Calculated properties

Experiment gives RuSi (Pm-3m) a = 2.909 Å (CsCl type) and a density of 8.5 g/cm³ (β, B2). r2SCAN gives B2 ruthenium monosilicide a unit cell dimension a of 2.913 Å, a ρ of 8.676 g/cm³ and a mean nearest-neighbour (NN) spacing of 2.523 Å.

r2SCAN gives B2PAs [I-42d] a formation energy per atom of -0.30 eV per atom.

PBEsol predicts that Li2HgSiSe4 [I-42m] has a static ε_r of 11.8.

HSE06 predicts that CdLa3O [Pm-3m] has a shear modulus (VRH average) of 36.10 GPa, a Young's modulus (Voigt–Reuss–Hill average) of 90.87 GPa, an elastic stiffness c11 of 114.1 GPa, an elastic stiffness c12 of 37.11 GPa, an elastic stiffness c44 of 34.57 GPa and a Voigt-Reuss-Hill Poisson ratio ν_VRH of 0.259.

r2SCAN gives MnCd4Se2Te3 [Imm2] (remark: not the ground state) a hole effective mass m_h* harmonically averaged over directions of 0.236 m_e and a max. atomic spin moment m_s of 4.553 μ_B.

r2SCAN gives CSi4 [I-4m2] a V/N of 15.8 A^3/atom.

HSE06 predicts that FeCaSrBaO5 [Imm2] (at 8 GPa) (remark: doubtful: the cell isn't fully relaxed) has a D(E) averaged from about 0.2 eV below to about 0.2 eV above E_F of 0.075 states/eV per atom, a spin polarization near the Fermi level of -54.92 % and a max. atomic spin moment m_s of 2.584 μ_B.

TASK gives AlGaBP3 [P3m1] an average electron effective mass of 0.35 m_e.

Experimentally, BN (P63/mmc) has a volume of 9.04 Å³/atom (diffraction). LDA predicts that hexagonal boron nitride (started as P63/mmc) has a V/N of 8.5 A^3/atom.

PET-MAD-S 1.6 (machine-learned potential) predicts that RbCs2PF6 [Fm-3m] (on the lattice of Cs2RbAsF6) has a lowest optical phonon frequency at Γ (imaginary shown as negative) of -174.0 1/cm.

PBEsol gives SnHf2N MAX phase an intrinsic resistivity at 300 K of 15.2 μΩ·cm.

Experimentally, NbZrP (Pnma) has a volume of 17.08 Å³/atom (diffraction). HSE06 gives NbZrP [I4/mmm] a V/N of 17.1 A^3/atom.

r2SCAN+SOC predicts that Au5Ag [P-62m] (+0.75% shear strain between [0001] and [11-20]) has a D(E) averaged from about 0.2 eV below to about 0.2 eV above E_F of 0.286 states/eV per atom.

HSE06 predicts that Ga3In2P3TeSe2 [Pmm2] (remark: doubtful: it includes the strain energy of another functional's geometry) has a mixing energy relative to In2Ga3P3Se3 and In2Ga3P3Te3 in the Pmm2 structure of -7.765 meV per atom.

r2SCAN+SOC predicts that K3VSe4 [I-43m] has a hole effective mass m_h* harmonically averaged over directions of 0.941 m_e.

HSE06 predicts that Pb5Ge4Si3 [P3m1] has a computed VBM–CBM gap of 0.00 eV.

r2SCAN+rVV10 gives Pb3FeSeTe3 [R3m] (remark: not the ground state; doubtful: the run may have ended in a false, metastable or unconverged electronic or spin state) a computed VBM–CBM gap of 0.00 eV.

rVV10 gives InGaS2 [R3m] a V/N of 24.7 A^3/atom.

PBEsol+DMFT gives MnPd2PtO6 [Cmmm] a long-time d-shell moment in the paramagnet (maximum over sites) of 4.794 μ_B and a largest instantaneous d-shell magnetic moment of 4.816 μ_B.

In experiments on unstrained TiC (Fm-3m), the volume is 10.13 Å³/atom (diffraction). GFN1-xTB (tight binding) predicts that rock-salt titanium(IV) carbide (+1% uniaxial strain along [110]) has a V/N of 9.8 A^3/atom.

r2SCAN predicts that La3ZnIn2 [P4/mmm] (+0.75% biaxial strain in the (001) plane) has a D(E) averaged from about 0.2 eV below to about 0.2 eV above E_F of 0.810 states/eV per atom, an energy relative to the unstrained structure of 0.618 meV per atom and an average in-plane stress (tensile positive) of 0.412 GPa.

HSE06 gives ZnTi3N [Pm-3m] a D(E) averaged from about 0.2 eV below to about 0.2 eV above E_F of 0.452 states/eV per atom.

r2SCAN predicts that TiSTe [P-6m2] (at 6 GPa) has a D(E) averaged from about 0.2 eV below to about 0.2 eV above E_F of 0.692 states/eV per atom, a spin polarization near the Fermi level of 30.97 % and a max. atomic spin moment m_s of 0.194 μ_B.

r2SCAN predicts that AlCa2SbO6 [C2/m] (remark: without LO-TO splitting) has a top zone-centre optical mode of 805 1/cm.